Computed values

When Pt₄SeS₃ (space group I4̄2m) is calculated with DFT (PBEsol), the atomic volume is 19.0 A^3/atom.

We ran HISS on Ir₄P₄Te₃S (space group R3) ((0001) biaxial strain, ε = -1.5%) and found that its atomic volume is 17.1 A^3/atom.

When LaInO₃ (space group P6₃/mmc) (pressure: 8 GPa) is calculated with hybrid DFT (HSE06), the atomic volume is 14.9 A^3/atom. In experiments on LaInO3 (Pnma) at ambient pressure, the volume is 13.97 Å³/atom (295 K, diffraction).

We ran hybrid DFT (HSE06) on SnGe₅S₂Te₄ (space group Cm) and found that its atomic volume is 26.4 A^3/atom.

We ran DFT (PBEsol) on AlBNP (space group Pmm2) (-2% biaxial strain in the (010) plane) and found that its atomic volume is 10.9 A^3/atom.

We ran MACE-MPA-0 (machine-learned potential) on MgY2O4 (space group Cmcm) and found that its atomic volume is 13.5 A^3/atom.

When Ba₂SrSiO₅ (space group I4/mcm) is calculated with DFT (r2SCAN), the atomic volume is 16.1 A^3/atom.

We ran PET-OMAD-S (machine-learned potential) on VMo₂ (space group I4/mmm) and found that its atomic volume is 14.5 A^3/atom.

We ran DFT (PBEsol) on Sc₃Pt₂Sn₃ (space group P6̄2m) and found that its atomic volume is 19.9 A^3/atom.

We ran DFT (PBEsol) on Lu₂AsO₂ (space group I4/mmm) and found that its atomic volume is 16.6 A^3/atom.

We ran DFT (r2SCAN) on HfZrMg₁₀ (space group C2/m) and found that its atomic volume is 22.0 A^3/atom.

We ran DFT (r2SCAN) on Mg₂Nb₂O₇ (space group C2/m) and found that its atomic volume is 13.4 A^3/atom.

We ran DFT (PBEsol) on ZrTi₃N₂ (space group Imma) and found that its atomic volume is 13.0 A^3/atom.

We ran DFT (r2SCAN) on LiIrS₂ (space group R3̄m) and found that its atomic volume is 16.1 A^3/atom.

When MgCu₄P₂ (space group P4₂/mnm) ((001) biaxial strain, ε = -1.6%) is calculated with DFT (PBEsol), the atomic volume is 13.1 A^3/atom.

We ran r²SCAN+SOC on YRuGa (space group P6̄m2) and found that its atomic volume is 19.5 A^3/atom.

We ran hybrid DFT (HSE06) on Cr₂AlB (space group P6₃/mmc) (-1.6% axial strain in the [112̄0] direction) and found that its atomic volume is 11.0 A^3/atom.

We ran hybrid DFT (HSE06) on chalcopyrite ZnGeAs₂ (-2% axial strain in the [100] direction) and found that its atomic volume is 22.6 A^3/atom. Experimentally, unstrained ZnGeAs2 (I-42d) has a volume of 22.40 Å³/atom (diffraction).

We ran DFT-LDA on Cu3Te2 (space group R32) and found that its atomic volume is 18.5 A^3/atom.

We ran hybrid DFT (HSE06) on TiAgSn (space group F4̄3m) (remark: not the ground state) and found that its atomic volume is 21.3 A^3/atom.

We ran DFT (PBEsol) on LuPd (space group P2₁/m) and found that its atomic volume is 20.3 A^3/atom. When LuPd (Pm-3m) is measured, the volume is 19.91 Å³/atom (diffraction).

When chalcopyrite CdSnP₂ (space group I4̄2d) is calculated with DFT (PBEsol), the atomic volume is 25.0 A^3/atom.

We ran DFT (r2SCAN) on MgZrIrCo (space group F-43m) (-1.5% biaxial strain in the (110) plane) and found that its atomic volume is 15.2 A^3/atom.

We ran PET-OMAD-S (machine-learned potential) on PbSnSe2 (space group P4/mmm) and found that its atomic volume is 27.4 A^3/atom.

We ran MACE-MPA-0 (machine-learned potential) on α-GeTe (space group R3m) and found that its atomic volume is 28.6 A^3/atom. Experimentally, GeTe (Fm-3m) has a volume of 27.16 Å³/atom (diffraction).

We ran HSE06+D3 on SiHF₃ (space group Cmc2₁) and found that its atomic volume is 15.7 A^3/atom.

We ran DFT (PBEsol) on TaNbAsP (space group Pc) ((010) biaxial strain, ε = +0.5%) and found that its atomic volume is 16.4 A^3/atom.

When C₂F₆S (space group P2₁/m) (pressure: 3 GPa) is calculated with r²SCAN+rVV10, the atomic volume is 11.3 A^3/atom.

When AlBN2 (space group Pmc21) (+0.5% biaxial strain in the (001) plane) is calculated with DFT (r2SCAN), the atomic volume is 8.1 A^3/atom.

When K₂TiF₄Cl₂ (space group C2/m) is calculated with mBEEF, the atomic volume is 19.8 A^3/atom.

When D03 Cu₃Al (+1% axial strain in the [001] direction) is calculated with EAM (force field), the atomic volume is 13.2 A^3/atom.

We ran PET-MAD-S 1.6 (machine-learned potential) on NaNbO₂ (space group P6₃/mmc) and found that its atomic volume is 10.9 A^3/atom. As measured, it has a volume of 11.01 Å³/atom (diffraction).